Computed values

MACE-MPA-0 (machine-learned potential) predicts that Hf3V4N7 in C2/m (using the Hf3Nb4N7 cell parameters) has a shear modulus (VRH average) of 61.65 GPa, a Hill-averaged Young's modulus of 160.8 GPa, a Poisson's ratio (Voigt–Reuss–Hill average) of 0.304, an aggregate compressional wave velocity VP of 5.020 km s⁻¹, an isotropic aggregate VS of 2.663 km s⁻¹ and a Debye temperature (elastic) of 393.4 K.

optPBE-vdW gives Mg2Ga2S2Se3 in P-3m1 an electron effective mass m* of 0.14 m_e.

HSE06 predicts that BaCaTaNbO6 in F-43m (+2% [001] uniaxial strain) has a mean atomic volume of 13.3 Å^3/atom.

WC gives ZrTi2W in P4/mmm an E_form of 0.03 eV/atom.

r2SCAN gives Hf3ScSb2 in P-4m2 a mean atomic volume of 21.8 Å^3/atom.

PET-OMAD-S (machine-learned potential) predicts that Be4Mg2SeTe5 in Cm (remark: without LO-TO splitting) has a highest optical phonon frequency at Γ of 492 1/cm.

SevenNet-l3i5 (machine-learned potential) gives Cd6Au in R-3 (using the Cd6Cu cell parameters) a C44 of 6.74 GPa, a Poisson's ratio (Voigt–Reuss–Hill average) of 0.424, an aggregate compressional wave velocity VP of 2.849 km s⁻¹, an isotropic aggregate VS of 1.036 km s⁻¹ and a Debye temperature (elastic) of 127.7 K.

optB88-vdW predicts that Pt5CdSi in P4/mmm has a density of states N(E) averaged over approximately EF ± 0.2 eV of 0.637 states/eV per atom, a shear modulus (VRH average) of 52.32 GPa, a Hill-averaged Young's modulus of 143.7 GPa, a C11 of 241.5 GPa, a C12 of 191.0 GPa and a C13 of 148.0 GPa.

r2SCAN gives CdNi2 in Pnma an aggregate compressional wave velocity VP of 4.779 km s⁻¹, an isotropic aggregate VS of 2.381 km s⁻¹ and a Debye temperature (elastic) of 336.3 K.

SevenNet-l3i5 (machine-learned potential) gives La2Ni3 in P-3m1 a mean atomic volume of 22.7 Å^3/atom. In the lab, La2Ni3 (Cmce) shows a volume of 19.68 Å³/atom (diffraction).

HSE06@PBE gives GeSSe in I2_12_12_1 a calculated VBM–CBM gap of 2.82 eV.

r²SCAN+D3(BJ)-ATM gives Mg2Hf2SbAs in Cmcm (-0.5% biaxial strain in the (001) plane) a calculated VBM–CBM gap of 0.00 eV.

r2SCAN gives Y2PdGe6 in Amm2 a mean atomic volume of 20.0 Å^3/atom.

rMS-RPBEl gives Co4CuNiAl2 in Cmmm (remark: doubtful: it includes the strain energy of another functional's geometry) an E_form of -0.23 eV/atom.

r²SCAN+SOC gives SrCu2GeSb2 in P-3m1 an E_form of -0.23 eV/atom.

PET-OMat-S (machine-learned potential) predicts that MnBPb in P21/m has a min. optical phonon freq. at Γ (imag. as negative) of 27.23 1/cm.

mBEEF predicts that Pt3Ni3Cd2 in Pmmm has a total magnetic moment per atom of 0.33 Bohr magnetons per atom.

HSE06 predicts that Mg3Hg4Se2Te5 in R3m (under 4 GPa) has a calculated VBM–CBM gap of 0.74 eV.

HSE06 gives Sr4CaZn in P4/mmm ((001) biaxial strain, ε = -2.4%) a mean atomic volume of 44.3 Å^3/atom.

PBEsol predicts that Sr2Ca2Sb2Se in I4/mmm has an E_form of -1.24 eV/atom.

PBEsol gives CaInBr6 in Fm-3m a mean atomic volume of 41.2 Å^3/atom.

r2SCAN predicts that NiPtAgCuGa4 in Pmm2 (using the NiPtAgCuAl4 cell parameters) has a density of states N(E) averaged over approximately EF ± 0.2 eV of 0.305 states/eV per atom.

r2SCAN gives Mo2Ru3 in P3m1 (under 8 GPa) a mean atomic volume of 14.1 Å^3/atom.

HSE06 predicts that Bi2Si2O7 in C2/m ((001) biaxial strain, ε = +1%) has a mean atomic volume of 14.0 Å^3/atom.